formula, symmetry, case, functional, remark, result, measured
SrP8N14, Cmcm, -, DFT (r2SCAN), -, u_rms(N) along a at 298 K 0.074 Å; rms displacement of N along the b axis at 298 K 0.069 Å; rms displacement of N along c at 298 K 0.073 Å, -
BaMgSiO4, P6_3, conduction-band electrons, r²SCAN with spin–orbit coupling, -, "S (600 K, doping 1e+18 cm⁻³) -493 uV/K; S (600 K, doping 1e+19 cm⁻³) -298 uV/K; S (600 K, doping 1e+20 cm⁻³) -127 uV/K", -
antiperovskite Er3AlC, -, conduction-band electrons, r²SCAN with spin–orbit coupling, "The undoped crystal's own electrons and holes change the coefficient by 10 μV/K or more up to 10²⁰ per cm³ at 300 K, up to 10²⁰ at 600 K and up to 10²¹ at 900 K, and the second set's often at heavier doping and lower temperature too. Those values hang on the overlap, and on giving electrons and holes the same relaxation time. r2SCAN can close a real gap. In the DFT code and without spin-orbit coupling, HSE06 gives these bands no gap", "S (600 K, doping 1e+18 cm⁻³) -33 uV/K; S (600 K, doping 1e+19 cm⁻³) -34 uV/K; S (600 K, doping 1e+20 cm⁻³) -46 uV/K; S (600 K, doping 1e+21 cm⁻³) -59 uV/K", -
BaS2, I4/mcm, -, r²SCAN+rVV10, without LO-TO splitting, highest-frequency Γ mode without LO–TO splitting 484 cm⁻¹, "BaS2 (C2/c): highest zone-centre phonon = 474 cm⁻¹ (nanostructure, Raman)"
Sc3C4, P4/mnc, at a temperature of 300 K, DFT (r2SCAN), "metallic, and in good metals electrons carry most of the heat; the lattice part leaves out scattering by electrons, so may be too high", lattice thermal conductivity 7.7 W/(m K); isotopically pure lattice thermal conductivity 7.7 W/(m K); κ_ph with boundary scattering for 100 nm grains 5.0 W/(m K); lattice thermal diffusivity α_L 3.1 mm²/s; ρc_v 2.47 MJ/(m³ K); heat-capacity-weighted mean anharmonic linewidth relative to frequency (%) 1.1, -
Ba(PF6)2, P-4m2, -, r²SCAN+rVV10 and r²SCAN, -, α_e 4.99; e⁻ polaron binding energy 196 meV; m*_pol (electron) 2.5 m₀; average LO phonon energy 37 meV, -
CuPS3, C2/m, -, DFT (r2SCAN), -, average LO phonon energy 43 meV, -
ordered Mg0.5Hg0.5Te, P-4m2, -, r²SCAN+rVV10, -, theoretical minimum direct energy gap 1.01 eV; theoretical fundamental gap including spin–orbit effects 0.78 eV, -
ordered Cs0.5Na0.5GaH4, R-3, -, DFT (r2SCAN), -, phonon free energy at 50 K 130 meV atom⁻¹; phonon free energy at 100 K 126 meV atom⁻¹; phonon free energy at 200 K 113 meV atom⁻¹; phonon free energy at 298 K 94 meV atom⁻¹; phonon free energy at 600 K 8 meV atom⁻¹; phonon free energy at 1000 K -150 meV atom⁻¹, -
BiScSe3, P2_1/m, at a temperature of 600 K, r²SCAN+rVV10, -, lattice thermal conductivity 1.0 W/(m K); isotopically pure lattice thermal conductivity 1.0 W/(m K); κ_ph with boundary scattering for 100 nm grains 0.81 W/(m K); lattice thermal diffusivity α_L 0.68 mm²/s; ρc_v 1.50 MJ/(m³ K); heat-capacity-weighted mean anharmonic linewidth relative to frequency (%) 5.7, -
Cu2InGaSe4, I-42m, -, DFT (r2SCAN), -, phonon free energy at 50 K 26 meV atom⁻¹; phonon free energy at 100 K 21 meV atom⁻¹; phonon free energy at 200 K -2 meV atom⁻¹; phonon free energy at 298 K -36 meV atom⁻¹; phonon free energy at 600 K -184 meV atom⁻¹; phonon free energy at 1000 K -440 meV atom⁻¹, -
YRh2B2C, I4/mmm, -, DFT (r2SCAN), -, free-carrier plasma frequency 4.7 eV; root mean square electron velocity on the Fermi surface 0.55 ×10⁶ m/s; N_↑(E_F) + N_↓(E_F) 0.34 per eV per atom; λ 0.39; transport e-ph coupling strength (λ_tr) 0.41; phonon energy at which the cumulative transport electron-phonon coupling reaches half its total 20 meV, -
Ba2CaTe3, P-3m1, -, hybrid DFT (HSE06), -, high-frequency dielectric constant ε_∞ 5.51; refr. index 2.35; n_max − n_min 0.014; reflectivity below the band gap 0.162; optical polarizability 33.7 Å³ per formula unit, -
CuCo4InSe8, F-43m, -, DFT (r2SCAN), -, α_e 0.051; e⁻ polaron binding energy 1.0 meV; m*_pol (electron) 0.62 m₀; Fröhlich coupling constant α for holes 0.085; binding energy of the hole polaron 1.7 meV; hole-polaron mass m_pol 3.0 m₀, -
La2BiO5, C2, -, DFT (r2SCAN), -, energy above the convex hull 109 meV atom⁻¹; E_coh per atom 5.74 eV atom⁻¹; D_calc 6.95 g/cm^3; energy of formation including the spin-orbit interaction -2.644 eV atom⁻¹, -
HgZn2S3, Fdd2, conduction-band electrons, HSE06 with spin–orbit coupling, -, "S (600 K, doping 1e+18 cm⁻³) -362 uV/K; S (600 K, doping 1e+19 cm⁻³) -177 uV/K; S (600 K, doping 1e+20 cm⁻³) -56 uV/K", -